Calculated properties

Compound, Symmetry, System, experimental value, Theory, Volume [Å³/atom]
t-hafnium(IV) oxide, -, -1% biaxial strain in the (110) plane, unstrained HfO2 (P21/c): volume 11.53 Å³/atom (diffraction), GGA-PBE, 11.0
CuAu-ordered In0.5Ga0.5Sb, -, -, -, PET-OMat-S+D3(BJ) (machine-learned potential), 31.8
Nd3Fe20Ge6, Fm-3m, -, -, GGA-PBE, 14.7
ordered PbS0.75Se0.25, R-3m, -0.8% uniaxial strain along [0001], -, GGA-PBE, 27.7
SnMg, Fm-3m, -, -, SCAN, 25.8
PbLa2TiO6, R-3, -, -, GGA-PBE, 15.4
InGaN2, P3m1, +1.5% uniaxial strain along [1-100], -, GGA-PBEsol, 13.5
CsNi2F5, Imma, -, -, PBE+U, 16.6
PdPt3SiGe3, Pm, +1.6% biaxial strain in the (010) plane, -, GGA-PBE, 16.8
cubic potassium trifluoromanganate, -, +2% biaxial strain in the (001) plane, "unstrained KMnF3 (Pm-3m): volume 14.65 Å³/atom (293 K, diffraction)", PET-OMat-S (machine-learned potential), 15.9
fluorite-type nickel disilicide, -, -1.6% uniaxial strain along [001], unstrained NiSi2 (Fm-3m): volume 13.17 Å³/atom (diffraction), GFN1-xTB (tight binding), 15.0
stannite-type copper cadmium tin selenide, -, -, volume 24.26 Å³/atom (diffraction), PBEsol+D3(BJ), 23.3
NbMoS4, Pm, -, -, GFN1-xTB (tight binding), 16.5
TiWSi4, Amm2, -, -, SCAN, 13.8
Pb2CoV2O8, P21/m, -, -, PBE+U, 15.6
BaPbTi2O6, I4mm, +0.8% biaxial strain in the (001) plane, -, GGA-PBEsol, 12.7
PbAl2SnO6, R32, -, -, GGA-PBEsol, 10.6
GeBi3SbS7, P3m1, -, -, rev-vdW-DF2, 24.8
ordered Ge0.75Sn0.25, P-4m2, +2% biaxial strain in the (100) plane, -, DFT-LDA, 26.1
Li2TaNbO6, R-3, -2% uniaxial strain along [1-100], -, SevenNet-0 (machine-learned potential), 10.9
TaMoN, P4/nmm, -2.25% biaxial strain in the (110) plane, unstrained TaMoN (P4/nmm): volume 12.34 Å³/atom (diffraction), GGA-PBEsol, 11.8
PbRuP2, R3m, at 8 GPa, -, PET-OMat-S (machine-learned potential), 21.0
Zn2AsI, P-6m2, -, -, PET-OMAD-S (machine-learned potential), 21.8
In5Bi3, I4/mcm, +1.5% uniaxial strain along [110], -, SevenNet-0 (machine-learned potential), 29.9